Simulation summary

* NbW₃ [Cmmm, no. 65], -3% biaxial strain in the (001) plane: DFT (PBEsol) maximum distance from Nb to its first-shell neighbors 2.818 Å, strain along the (001) plane normal 2.651 %
* Ba₃Zr₂SnO₉ [Cmmm, no. 65]: SevenNet-l3i5 (machine-learned potential) (remark: without LO-TO splitting) top zone-centre optical mode 730 cm-1
* BiSb [P2₁/m, no. 11], -3% uniaxial strain along [001], other dimensions held: DFT (PBE) mean nearest-neighbour distance 2.977 Å, minimum first-shell distance around Bi 3.018 Å, maximum distance from Bi to its first-shell neighbors 3.482 Å
* Cr2Te3 [P-31c], +3% biaxial strain in the (0001) plane: DFT (PBEsol) strain along the (0001) plane normal -2.701 %
* Al₄PAs₃ [Pmm2, no. 25], +1% biaxial strain in the (001) plane: GFN1-xTB (tight binding) total energy per atom referenced to zero strain 1.106 meV per atom, mean in-plane normal stress in the tension-positive convention 0.808 GPa
* CuSe, atomically thin sheet: DFT-LDA lowest optical phonon frequency at Γ (imaginary shown as negative) 116.6 cm-1
* Al₂AsSb [R3m, no. 160], +2% biaxial strain in the (11-20) plane, other dimensions held: DFT (PBE) mean nearest-neighbour distance 2.573 Å, minimum first-shell distance around Sb 2.659 Å, maximum distance from Sb to its first-shell neighbors 2.731 Å
* Ti₄Nb₃Al₉ [P4/mmm, no. 123], -3% biaxial strain in the (001) plane: DFT (PBEsol) mean density of states in a window of roughly ±0.4 eV centred on E_F 0.633 states/eV per atom, mean in-plane normal stress in the tension-positive convention -7.017 GPa
* Bi₂STe₂ [Cm, no. 8]: rev-vdW-DF2 ΔH_f -0.22 eV per atom
* TaSi₃Ge₄ [P4̄3m, no. 215]: DFT (PBE) lowest optical phonon frequency at Γ (imaginary shown as negative) 65.01 cm-1
* Mg₃SeTe₂ [Imm2, no. 44]: PET-MAD-S 1.6 (machine-learned potential) atomic volume 31.1 Å^3/atom
* CO₂ [P6₂22, no. 180]: DFT (PBE) atomic volume 8.2 Å^3/atom; vs expt.: CO2 (Pa-3): volume 14.82 Å³/atom (150 K, diffraction)
* Ga₂PSb [R3̄m, no. 166], on the lattice of In2PSb: DFT (PBE) mean nearest-neighbour distance 2.822 Å, mean bond length between the Ga site and its 6 nearest neighbours 2.952 Å
* Sn₂Ge₃SiN₈ [Cm, no. 8]: HSE06@PBE computed direct band gap 2.333 eV
* Ta₂Nb₂MoC₅ [R3̄m, no. 166], +1% biaxial strain in the (0001) plane: DFT (PBE) mean density of states in a window of roughly ±0.2 eV centred on E_F 0.418 states/eV per atom, total energy per atom referenced to zero strain 3.902 meV per atom, mean in-plane normal stress in the tension-positive convention 5.623 GPa
* MgCuO₂ [P6̄m2, no. 187], +1% biaxial strain in the (0001) plane: DFT (PBEsol) computed E_g 0.00 eV
* Hf2ZrSiO8 [P2], on the lattice of Hf2ZrTiO8: DFT (PBE) electron effective mass m* 1.06 m_0
* RhPd [P4/mmm, no. 123]: AM05 atomic volume 13.9 Å^3/atom
* VW₃Ge₂Si₆ [Cm, no. 8], +2% biaxial strain in the (100) plane, other dimensions held: DFT (PBE) mean density of states in a window of roughly ±0.4 eV centred on E_F 0.271 states/eV per atom
* Ta4NBr [P4mm]: DFT (PBE) atomic volume 17.1 Å^3/atom
* SrCoSeO₂ [P4/mmm, no. 123], on the lattice of SrCoSO2: DFT (PBEsol) (remark: doubtful: the average over energy may be far from the value at the Fermi level itself, and can even change the other way) mean density of states in a window of roughly ±0.4 eV centred on E_F 0.780 states/eV per atom
* RbCuMnN₂ [P4̄m2, no. 115], at 3 GPa: DFT (PBE) mean density of states in a window of roughly ±0.2 eV centred on E_F 0.412 states/eV per atom, DOS spin polarization near E_F 78.47 %, largest on-site spin moment 2.589 μB
* Pb₃S₂Te [I4/mmm, no. 139]: r²SCAN+rVV10 atomic volume 29.1 Å^3/atom
* Al₆PAs₅ [P3m1, no. 156]: PET-OMAD-S (machine-learned potential) bulk modulus B_0 70 GPa